Simulation summary

The (010) surface of BaSn5Te6 [C2/m] (20.4 Å film) was studied in rev-vdW-DF2, where its calculated electronic band gap equals 0.4 eV.
Na substituting for Sr (next to 3 Au and 4 Cu) in Sr2AuCu [P21/m] (1 in 16) was studied in WC (remark: doubtful: it includes the strain energy of another functional's geometry), where its substitution energy E_sub equals 0.9 eV.
Within r²SCAN, Zr on the Bi site in Cs2LiBiCl6 [Fm-3m] (substitution level 1/4) is found to have a net spin magnetization integrated over the cell of 0.999 μB and a highest spin magnetic moment among all atomic sites of 0.713 μB.
The (100) surface plane of Cr2As [P4/nmm] (10.5 Å thick film) was studied in MS0 (remark: doubtful), where its net magnetization equals 0.7 Bohr magnetons per atom.
The (110) surface plane of V3Al [P4/mmm] (8.6 Å thick film) was studied in SOGGA, where its WF equals 4.8 eV.
Within SCAN+rVV10, PdPt6 [C2/m] is found to have a mean density of states in a window of roughly ±0.4 eV centred on E_F of 1.427 states/eV per atom.
B on the C site in Sn2Si7C [R3m] (substitution level 1/4) was studied in HSE06, where its mean density of states in a window of roughly ±0.4 eV centred on E_F equals 0.061 states/eV per atom.
La2Au3AgAl4 [C222] was studied in HISS, where its mean density of states in a window of roughly ±0.4 eV centred on E_F equals 0.411 states/eV per atom.
Al on the Si site (next to 3 Ge, 2 Si and 5 W) in W4Ge3Si5 [Amm2] (Al doping level: 5%) was studied in HSE06, where its mean density of states in a window of roughly ±0.4 eV centred on E_F equals 0.131 states/eV per atom.
Within HISS, HfPt2O6 [P-31m] is found to have a calculated minimum vertical band gap of 4.381 eV.
A neutral O interstitial in SrMnAsO6 [P312] (27-atom cell) was studied in OFR2 (remark: doubtful: the run may have ended in a false, metastable or unconverged electronic or spin state), where its mean density of states in a window of roughly ±0.4 eV centred on E_F equals 0.325 states/eV per atom, its spin polarisation near the Fermi level equals 65.33 %, its net spin magnetization integrated over the cell equals 7.219 μB and its highest spin magnetic moment among all atomic sites equals 2.439 μB.
The (101) surface of Hf2MnB2 [P4/mbm] (7.3 Å film) was studied in HSE06, where its calculated electronic band gap equals 0.0 eV.
Within PET-MAD-S 1.6 (machine-learned potential), Cu2PbTe3 [Cm] is found to have an average volume per atom of 30 Å³ per atom.
The (110) surface plane of ScNbO4 [C2/m] (11.1 Å thick film) was studied in HSE06, where its calculated minimum vertical band gap equals 5.193 eV. Experimentally, bulk ScNbO4 (monoclinic wolframite-type, P2/c) has a band gap of 4.8 eV (powder, UV-vis diffuse reflectance).
Within r²SCAN+rVV10, W substituting for Nb in NbCoGe [F-43m] (1 in 8) is found to have a substitution energy E_sub of 2.0 eV.
Ti on the Pu site in PuGa6 [P4/nbm] (substitution level 1/4) was studied in PBEsol (remark: not the ground state), where its cell length a equals 5.800 Å, its unit cell dimension c equals 7.524 Å, its average nearest-neighbor distance at the 12-coordinate dopant site equals 3.058 Å and its ΔV/V (per-atom volumes) equals -2.249 %.
Cu2HgSiS2Se2 [C2] was studied in HSE06, where its calculated width of the largest electronic gap close to E_F equals 1.221 eV and its calculated energy separation between the highest filled and lowest empty states equals 1.221 eV.
The (100) surface of PtNi2 [C2/m] (3.9 Å film) was studied in r²SCAN, where its mean NN distance equals 2.471 Å, its slab thickness d between the centres of the outermost atoms equals 2.461 Å and its minimum distance between any two atoms equals 2.430 Å.
Au2AgIn [I-4m2] was studied in PBEsol, where its average volume per atom equals 18 Å³ per atom.
Within PBEsol, a (101)-oriented film of Zr2Ge (~10 Å thick) is found to have a mean density of states in a window of roughly ±0.2 eV centred on E_F of 0.805 states/eV per atom.
A neutral Ga-on-Zr antisite defect in LaZr2Ga2 [I4/mmm] (25-atom host supercell) was studied in PBEsol, where its mean density of states in a window of roughly ±0.4 eV centred on E_F equals 1.020 states/eV per atom.
Within HSE06, the (100) surface of Al5P2As3 [C2] (8.8 Å film) is found to have an E_vac − E_VBM of 5.3 eV.
Within r²SCAN, the (110) surface of LaYCrN4 [P21/m] (7.6 Å film) is found to have a surface energy σ of 1.2 J m-2.
The (101) surface plane of BaPbCl4 [P4/mmm] (16.3 Å thick film) was studied in HSE06, where its mean NN distance equals 3.039 Å, its slab thickness d between the centres of the outermost atoms equals 14.57 Å and its minimum distance between any two atoms equals 2.927 Å.